| compound | space group | case | method | remark | highest optical phonon frequency at Γ [cm^-1] | measured |
|---|---|---|---|---|---|---|
| rock-salt HfN | Fm-3m | - | GGA-PBE | without LO-TO splitting | 469 | - |
| fluorite-type CoSi2 | Fm-3m | - | SCAN | without LO-TO splitting | 349 | - |
| AlBNSb | P-6m2, no. 187 | - | DFT-LDA | without LO-TO splitting | 944 | - |
| Al2GaInO6 | R3, no. 146 | +2% isotropic strain within the (0001) plane | GGA-PBE | without LO-TO splitting | 643 | - |
| LaSi2 | P4132 | - | PET-OMat-S (machine-learned potential) | without LO-TO splitting | 408 | - |
| cubic perovskite BaMoO3 | Pm-3m, no. 221 | at a pressure of 2 GPa | r²SCAN | without LO-TO splitting | 552 | - |
| NNb | I41md, no. 109 | - | GGA-PBEsol | without LO-TO splitting | 587 | - |
| AgIn | Pm-3m, no. 221 | - | GGA-PBE | without LO-TO splitting | 93 | - |
| ordered PtSi0.25Sn0.75 | Pm, no. 6 | - | PET-MAD-S 1.6 (machine-learned potential) | without LO-TO splitting | 321 | - |
| ordered Ta0.5Nb0.5N | P-6m2, no. 187 | - | GGA-PBE | without LO-TO splitting | 639 | - |
| MgZn5S3Se3 | P3m1 | - | PET-MAD-S 1.6 (machine-learned potential) | without LO-TO splitting | 369 | - |
| Sr6CN2Se | P4/mmm | - | GGA-PBEsol | without LO-TO splitting | 451 | - |
| In6P3As2Sb | P-4m2 | - | SevenNet-l3i5 (machine-learned potential) | without LO-TO splitting | 318 | - |
| rock-salt ScN | Fm-3m | - | r²SCAN | without LO-TO splitting | 306 | ScN (Fm-3m): highest zone-centre phonon 340.7 cm⁻¹ (film, spectroscopic ellipsometry) |
| Na2NiO2 | I4/mmm, no. 139 | - | GGA-PBE | without LO-TO splitting | 795 | - |
| ordered Hf0.5Ti0.5O2 | Pc, no. 7 | -2.4% biaxial strain parallel to (001), zero out-of-plane strain | GGA-PBEsol | without LO-TO splitting | 814 | - |
| FeNi4Pd2Pt | Pmm2, no. 25 | - | PET-OMat-S (machine-learned potential) | without LO-TO splitting | 263 | - |
| hcp K | - | - | MACE-MPA-0 (machine-learned potential) | without LO-TO splitting | 54 | - |
| InKLaO6Ta | P4mm, no. 99 | - | MACE-MPA-0 (machine-learned potential) | without LO-TO splitting | 763 | - |
| Cr3Ga | Pm-3n, no. 223 | - | GGA-PBEsol | without LO-TO splitting | 324 | - |
| MoS6TaW | - | freestanding sheet, biaxial in-plane strain ε = +1.2% | PET-OMAD-S (machine-learned potential) | without LO-TO splitting | 428 | - |
| S2W | - | freestanding sheet, uniaxial ε = +4.5% along the shortest lattice translation | MACE-MPA-0 (machine-learned potential) | without LO-TO splitting | 409 | - |
| cubic perovskite AlLaO3 | - | +2.4% biaxial strain parallel to (001), zero out-of-plane strain | GGA-PBEsol | without LO-TO splitting | 669 | - |
| ordered HfS0.5Se1.5 | P3m1, no. 156 | - | MACE-MPA-0+D3(BJ) (machine-learned potential) | without LO-TO splitting | 303 | - |
| AgAlB4C4 | P2/m, no. 10 | - | PET-MAD-S 1.6 (machine-learned potential) | without LO-TO splitting | 1206 | - |
| GaNbO7Sr3 | I4mm, no. 107 | - | MACE-MPA-0 (machine-learned potential) | without LO-TO splitting | 716 | - |
| Au2Na | Fd-3m, no. 227 | - | vdW-DF-cx | without LO-TO splitting | 224 | - |
| LaAgOS | P3m1 | - | SevenNet-l3i5+D3(BJ) (machine-learned potential) | without LO-TO splitting | 277 | - |
| GaInOs2Zn4 | R-3m, no. 166 | - | PET-MAD-S 1.6 (machine-learned potential) | without LO-TO splitting | 211 | - |
| BiMg | P-6m2, no. 187 | - | GGA-PBEsol | without LO-TO splitting | 201 | - |
| ordered Hf0.5Zr0.5O2 | I-4m2, no. 119 | - | GGA-PBEsol | without LO-TO splitting | 638 | - |
| CdCl2 | R-3m, no. 166 | - | DFT-LDA | without LO-TO splitting | 238 | - |